DFT results

At the GGA-PBEsol level, hexagonal Ge₂NiPd₂Ru in P6̄m2, No. 187 shows a V/N of 14 Å3/atom.
According to MACE-MPA-0 (machine-learned potential), trigonal AgLaOTe in P3m1, No. 156 has a V/N of 26 Å3/atom.
According to r²SCAN, monoclinic GeSb₇Zr₄ in Pm, No. 6 (biaxial ε_∥ = +1.6%, (001) plane) has a V/N of 24 Å3/atom.
According to PET-OMAD-S (machine-learned potential), monoclinic BiN₄NbZn₂ in Pm, No. 6 (biaxial ε_∥ = +0.75%, (010) plane) has a V/N of 13 Å3/atom.
At the GGA-PBEsol level, orthorhombic GePdPtSi in Pmn2₁, No. 31 shows a V/N of 15 Å3/atom.
At the LDA level, tetragonal AgAl₂Mn in P4/mmm, No. 123 shows a V/N of 14 Å3/atom.
At the MACE-MPA-0 (machine-learned potential) level, rhombohedral CaO₆Sc₂Zr in R32, No. 155 shows a V/N of 13 Å3/atom.
At the LDA level, orthorhombic bismuth selenobromide in Pnma, No. 62 shows a V/N of 28 Å3/atom.
According to GGA-PBEsol, monoclinic Al₂Ga₃InN₆ in Cm, No. 8 (+2% uniaxial strain parallel to [100]) has a V/N of 12 Å3/atom.
According to GFN1-xTB (tight binding), rock-salt VC in Fm-3m (-1.6% biaxial strain in the (001) plane) has a V/N of 9 Å3/atom. Experiment gives unstrained VC (Fm-3m) a volume of 9.14 Å³/atom (diffraction).
According to GGA-PBEsol, Bi2Se in P-3m1 (-1.2% biaxial strain in the (10-10) plane) has a V/N of 30 Å3/atom.
At the GGA-PBEsol level, WMoN3F3 in Cm (-2.4% biaxial strain in the (100) plane) shows a V/N of 15 Å3/atom.
According to PBE+D3(BJ), In3B5N8 in Imm2 has a V/N of 11 Å3/atom.
According to PW91, IrSn2 in Fm-3m (at 2 GPa) has a V/N of 22 Å3/atom. As measured, IrSn2 (Fm-3m) at ambient pressure has a volume of 21.22 Å³/atom (diffraction).
According to LDA, trigonal La₅O₉Sc in P3m1, No. 156 has a V/N of 15 Å3/atom.
According to GGA-PBEsol, rhombohedral CdCoO₂ in R3̄m, No. 166 (biaxial ε_∥ = -1.2%, (112̄0) plane) has a V/N of 11 Å3/atom.
According to GGA-PBEsol, hexagonal Nb₃Se₆V in P6₃22, No. 182 (+2.25% uniaxial strain parallel to [11̄00]) has a V/N of 20 Å3/atom.
According to GGA-PBE, tetragonal ordered SrHf₀.₅Ti₀.₅O₃ in P4/mmm, No. 123 (biaxial ε_∥ = +4.5%, (110) plane) has a V/N of 14 Å3/atom.
At the GGA-PBE level, monoclinic Mn₃Pr₂S₁₂Sb₄ in Cm, No. 8 shows a V/N of 22 Å3/atom. Experimentally, Mn3Pr2S12Sb4 (C2/m) has a volume of 22.34 Å³/atom (293 K, diffraction).
According to LAK, molybdenum (pressure: 3 GPa) has a V/N of 16 Å3/atom. Experimentally, Mo (Im-3m) at ambient pressure has a volume of 15.59 Å³/atom (diffraction).
At the GFN1-xTB (tight binding) level, monoclinic CSi₉ in Cm, No. 8 shows a V/N of 19 Å3/atom.
According to PET-OMAD-S (machine-learned potential), monoclinic AlGaInN₃ in Cm, No. 8 has a V/N of 12 Å3/atom.
At the PBE+U level, monoclinic Bi₆Ca₂Mn₂O₁₃ in Pm, No. 6 shows a V/N of 16 Å3/atom.
At the GGA-PBEsol level, trigonal ordered In₀.₂₅Al₀.₇₅N in P3m1, No. 156 shows a V/N of 12 Å3/atom.
According to LDA, hexagonal SSeSn in P6₃mc, No. 186 has a V/N of 23 Å3/atom.
At the r²SCAN+rVV10 level, cubic Cd₃Pd in Pm3̄m, No. 221 shows a V/N of 18 Å3/atom.
At the LDA level, wurtzite zinc sulphide in P6₃mc, No. 186 (-2% uniaxial strain parallel to [112̄0]) shows a V/N of 19 Å3/atom. When unstrained ZnS (P63mc) is measured, the volume is 19.81 Å³/atom (diffraction).
At the GGA-PBE level, cubic BaBiNaO₆Sn in F4̄3m, No. 216 shows a V/N of 15 Å3/atom.
According to GGA-PBE, trigonal CoMg₂ in P3̄m1, No. 164 has a V/N of 17 Å3/atom.
According to MACE-MPA-0 (machine-learned potential), tetragonal Al₂CoRu in P4mm, No. 99 has a V/N of 13 Å3/atom.
At the r²SCAN level, tetragonal C₂NbTi in P4/mmm, No. 123 (pressure: 4.5 GPa) shows a V/N of 11 Å3/atom.
At the GGA-PBEsol level, zinc oxide (biaxial ε_∥ = -0.8%, (0001) plane) shows a V/N of 12 Å3/atom. When unstrained ZnO (P63mc) is measured, the volume is 11.90 Å³/atom (293 K, diffraction).